First-principles data

With PBEsol, we obtain for tetragonal Gd2CoAl4Si2 [I4/mmm] a unit cell dimension a of 4.069 Å, a lattice constant c of 19.32 Å, a theoretical density of 5.582 g/cm³, an average nearest-neighbor distance of 2.592 Å, a shortest center-to-vertex distance in the Al coordination polyhedron of 2.408 Å and a longest Al bond length in the first coordination shell of 3.067 Å. In experiments on Gd2CoAl4Si2 (I4/mmm), a = 4.11, c = 19.415 Å (295 K, powder X-ray diffraction).
Calculations on hexagonal YTeF [P63/mmc] (under uniaxial strain of +2.4% in the [11-20] direction) with r²SCAN yield an atomic volume of 24.8 Å^3/atom.
With PET-OMat-S (machine-learned potential), we obtain for In2Ga3Al2As7 [R3m] a bulk modulus K of 57 GPa.
Calculations on trigonal In3AlN2As2 [P3m1] with PBEsol yield an E_form of 0.05 eV atom⁻¹.
Calculations on monoclinic RbHSe [P21/m] with HSE06 yield a polycrystalline transverse sound velocity of 1.222 km s⁻¹ and a Debye temperature ΘD from the average sound velocity of 130.8 K.
With LDA, we obtain for tetragonal Fe2AgIn3 [P4/mmm] a D(E) averaged from about 0.2 eV below to about 0.2 eV above EF of 0.985 states/eV per atom, a spin polarization near the Fermi level of -64.60 % and a maximum spin magnetic moment on a single atom of 2.027 Bohr magnetons.
With r²SCAN, we obtain for cubic BaCaSnBiO6 [F-43m] a D(E) averaged from about 0.2 eV below to about 0.2 eV above EF of 0.107 states/eV per atom.
With PBEsol, we obtain for rhombohedral MgCd3TeSe3 [R3m] a min. optical phonon freq. at Γ (imag. as negative) of 34.78 1/cm.
Calculations on TaCr2MnO8 [Cm] with r²SCAN yield a theoretical density of 5.562 g/cm³, an average nearest-neighbor distance of 1.855 Å, a unit cell dimension a of 12.21 Å, a b lattice parameter of 3.798 Å, a lattice constant c of 6.322 Å and a lattice angle β of the conventional cell of 107.6 degrees.
With PET-MAD-S 1.6 (machine-learned potential), we obtain for V12PbAs3 [Fm-3] (remark: without LO-TO splitting) a maximum zone-center phonon frequency (no LO-TO splitting) of 298 1/cm.
With PBEsol, we obtain for orthorhombic La6SnPb2 [Amm2] a D(E) averaged from about 0.2 eV below to about 0.2 eV above EF of 1.025 states/eV per atom.
With PET-OMat-S (machine-learned potential), we obtain for cubic Rb3ReH6 [Fm-3m] a longitudinal acoustic velocity (polycrystalline average) of 3.038 km s⁻¹, a polycrystalline transverse sound velocity of 1.632 km s⁻¹ and a Debye temperature ΘD from the average sound velocity of 206.7 K.
Calculations on tetragonal GdMnRuGe2 [I-4m2] ((001) in-plane biaxial strain of +1%) with PBEsol+DMFT yield a largest persistent d-electron local moment in the paramagnet of 2.745 Bohr magnetons and a maximum instantaneous local moment of a d shell of 3.094 Bohr magnetons.
Calculations on UAuCu4 [F-43m] (+2.4% uniaxial strain along [001]) with HSE06 (remark: not the ground state) yield a magnetization M of 0.35 Bohr magnetons per atom.
With HSE06@PBE, we obtain for SnGeBi4Te8 [Cm] (+1.5% uniaxial strain along [010]) (remark: doubtful: the k-points may have missed a band edge, or a crossing of bands) a calculated lowest direct band-gap energy E_dir of 0.298 eV.
Calculations on trigonal Cu2TiN2 [P-3m1] with r²SCAN+SOC yield an atomic volume of 10.1 Å^3/atom.
Calculations on hexagonal RbY2TlSe4 [P-6m2] ((11-20) in-plane biaxial strain of +2%) with HSE06 yield a unit cell dimension a of 4.238 Å, a lattice constant c of 16.06 Å, a theoretical density of 5.293 g/cm³, an average nearest-neighbor distance of 3.022 Å, a shortest center-to-vertex distance in the Se coordination polyhedron of 2.884 Å and a longest Se bond length in the first coordination shell of 2.916 Å.
Calculations on orthorhombic Ir2Co3PtAl2 [Pmmm] ((001) in-plane biaxial strain of -0.5%) with PBEsol yield an atomic volume of 12.6 Å^3/atom.
Calculations on orthorhombic LuPd5Ge2 [Immm] with PET-OMat-S (machine-learned potential) yield a min. optical phonon freq. at Γ (imag. as negative) of 42.79 1/cm.
Calculations on monoclinic VSn2S4Se2 [Cm] (antiferromagnetic order between adjacent (010) planes) with r²SCAN+D3(BJ) yield a maximum spin magnetic moment on a single atom of 1.173 Bohr magnetons and an energy difference E − EFM (reference initialized as FM) of -0.96 meV per V atom.
Calculations on orthorhombic MgCd2Hg2Te5 [Imm2] with HSE06 yield a calculated VBM–CBM gap of 1.08 eV.
Calculations on monoclinic V7Ga2O6 [C2/m] with PBEsol yield an E_form of -1.66 eV atom⁻¹.
With LDA, we obtain for trigonal SrCd2As2 [P-3m1] (under uniaxial strain of -0.8% in the [0001] direction) an atomic volume of 24.1 Å^3/atom.
Calculations on cubic ordered Mg0.25Hg0.75Te [P-43m] with r²SCAN yield an atomic volume of 35.1 Å^3/atom.